{"formula": "orthorhombic Y₂Pt", "sg": "Pnma", "case": "(210)-oriented surface", "xc": "DFT-r2SCAN", "remark": "on (210), C next to Y, H to Pt and Y", "E_a(CH₄(g) dissociative adsorption, r2SCAN) [eV]": 0.624, "DFT-r2SCAN reaction barrier for CH₄ dissociation from the adsorbed molecular precursor [eV]": 0.87, "r2SCAN transition-state energy for CH₄ dissociation [eV]": 0.62, "r2SCAN dissociative adsorption energy of CH₄ (adjacent fragments) [eV]": -0.44}
{"formula": "tetragonal Ca₂TiO₄", "sg": "I4/mmm", "xc": "DFT-HSE06", "calculated band gap [eV]": 3.45}
{"formula": "triclinic CuSn₁₂Si₁₆As₃", "sg": "P1", "xc": "DFT-r2SCAN", "theoretical density [g cm⁻³]": 4.44, "decomposition energy (negative if stable) [meV/atom]": 153, "E_coh per atom [eV/atom]": 3.82}
{"formula": "Ba3InO", "sg": "Pm-3m", "xc": "DFT-r2SCAN", "theoretical density [g cm⁻³]": 5.38, "decomposition energy (negative if stable) [meV/atom]": -24, "E_coh per atom [eV/atom]": 3.67, "density of states at the Fermi energy [per eV per atom]": 0.68}
{"formula": "C54 TiGe₂", "case": "(131)-oriented surface", "xc": "the study of adsorption in BEEF-vdW (on RPBE's structures)", "BEEF-vdW ensemble spread of the O* binding energy [eV]": 0.30}
{"formula": "Nb", "sg": "Im-3m", "xc": "r2SCAN+rVV10", "net magnetic moment μ [μB/atom]": 0.00}
{"formula": "triclinic Te₂Br₂Cl₂", "sg": "P1", "xc": "r2SCAN+rVV10", "theoretical density [g cm⁻³]": 4.30, "decomposition energy (negative if stable) [meV/atom]": 42, "E_coh per atom [eV/atom]": 2.23}
{"formula": "CdZnSe2", "sg": "P-4m2", "xc": "DFT-HSE06", "calculated band gap [eV]": 1.84, "observed": "CdZnSe2 (alloy, F-43m): band gap = 2.1 eV (experimental value quoted from Adachi's 2009 compilation)"}
{"formula": "hexagonal Hf₂Ge", "sg": "P6̄2m", "case": "(303̄1)-oriented surface", "xc": "DFT-r2SCAN", "E_surf [J m⁻²]": 2.17}
{"formula": "monoclinic Cu₂SnSe₂S", "sg": "Cc", "xc": "DFT-HSE06", "E_form [eV/atom]": -0.41}
{"formula": "monoclinic AgInTeS", "sg": "Cc", "xc": "the study of doping limits (r2SCAN, against HSE06's band edges)", "p-type doping limit relative to the valence band maximum [eV]": 0.08, "n-type doping limit below the CBM [eV]": -0.09, "max(n-type doping limit below CBM, p-type doping limit above VBM) [eV]": 0.08}
{"formula": "La₃Al₅O₁₂ garnet", "xc": "HSE06+D3", "V/N [Å3/atom]": 11.6}
{"formula": "8H-SiC", "sg": "P6₃mc", "case": "(0001)-oriented surface", "xc": "r2SCAN+rVV10", "remark": "may be polar", "E_surf [J m⁻²]": 4.47, "observed": "SiC (hexagonal, P63mc): mean surface energy = 3 J/m²"}
{"formula": "MgBeSi2P4", "sg": "I-4", "xc": "DFT-HSE06", "net magnetic moment μ [μB/atom]": 0.00}
{"formula": "Ge3As2Se6", "sg": "R-3m", "xc": "optB86b-vdW", "V/N [Å3/atom]": 22.6}
{"formula": "alpha-Zn3P2", "sg": "P42/nmc", "xc": "DFT-HSE06", "calculated E_g^dir [eV]": 1.21, "observed": "band gap = 1.5 eV (tetragonal, direct)"}
{"formula": "Ag2HgSiSe4", "sg": "I-42m", "xc": "DD-RSH-CAM with spin-orbit coupling", "calculated smallest vertical gap relative to the band gap E_g, both from DD-RSH-CAM [eV]": 0.02}
{"formula": "orthorhombic CuPS", "sg": "Pnma", "case": "(111)-oriented surface", "xc": "DFT-r2SCAN", "E_surf [J m⁻²]": 0.58}
{"formula": "Ho2NiIn", "sg": "Cmcm", "xc": "DFT-r2SCAN", "remark": "4f levels left out", "calculated band gap [eV]": 0.00}
{"formula": "orthorhombic TlAgS", "sg": "Pnma", "xc": "DFT-r2SCAN", "theoretical density [g cm⁻³]": 7.84, "decomposition energy (negative if stable) [meV/atom]": 12, "E_coh per atom [eV/atom]": 2.92}
{"formula": "triclinic Ag₂CuPO₄", "sg": "P1", "xc": "PBE0", "calculated E_g^dir [eV]": 2.97, "theoretical density [g cm⁻³]": 5.81, "decomposition energy (negative if stable) [meV/atom]": 88}
{"formula": "cubic Th₃Ni₃Sn₄", "sg": "I4̄3d", "case": "(211)-oriented surface, spin-unpolarized", "xc": "DFT-r2SCAN", "E_surf [J m⁻²]": 1.26}
{"formula": "GaAs", "xc": "DFT-HSE06", "calculated band gap [eV]": 1.44, "observed": "band gap = 1.4 eV (zincblende)"}
{"formula": "rhombohedral Hg₃In₂Se₃S₃", "sg": "R3", "xc": "r2SCAN+rVV10", "net magnetic moment μ [μB/atom]": 0.00}